1. AlY3N4 [Pm]: PBEsol calculated smallest direct gap 1.732 eV
2. Zn2CdS3 [P3m1], uniaxial ε_[1-100] = -3.6%, ε⊥ = 0: HSE06@PBE calculated smallest direct gap 2.406 eV
3. GeSi7 [I-42m]: LDA calculated smallest direct gap 0.604 eV
4. Al3InP4 [R3m]: GW (G0W0 from PBE) calculated smallest direct gap 2.673 eV
5. C [Fd-3m]: r2SCAN0 calculated smallest direct gap 7.819 eV [experimental value: smallest direct gap = 7.3 eV (diamond)]
6. Sn2STe, free-standing 2D crystal, under an in-plane biaxial strain of +2%: HSE06@PBE calculated smallest direct gap 0.962 eV
7. PbO, free-standing 2D crystal, uniaxial ε = +2% along the shortest lattice translation: r2SCAN calculated smallest direct gap 3.434 eV
8. SnAl4O8 [C2/m], +1.5% (001) biaxial strain: PBE+D3(BJ) calculated smallest direct gap 3.543 eV
9. Au6CdZrSe6 [R3], at 2 GPa: WC+SOC calculated smallest direct gap 0.273 eV
10. ZnSiS3 [R3c], uniaxial strain ∥ [0001]: +2%: PBE calculated smallest direct gap 0.261 eV
11. Zn2Mg2S3Se [P3m1]: r2SCAN calculated smallest direct gap 2.441 eV
12. rutile-type SiO2: PBE calculated smallest direct gap 4.779 eV [experimental value: optical gap = 8.75 eV (single crystal, 290 K, optical absorption threshold)]
13. ZrHfO4 [P-421m]: PBE0 calculated smallest direct gap 6.115 eV
14. Sn2PbBaO6 [I4mm]: rev-vdW-DF2+U calculated smallest direct gap 1.092 eV
15. Ti2HfSr3O9 [P4/mmm], biaxially strained by +2% in the (001) plane, cell otherwise fixed: HSEsol calculated smallest direct gap 3.429 eV
16. TiSrO3 [P4mm], in the BaTiO3 lattice: GW (G0W0 from LDA) calculated smallest direct gap 4.258 eV [experimental value: unstrained TiSrO3 (Pm-3m): smallest direct gap = 3.85 eV (spectroscopic ellipsometry at room temperature)]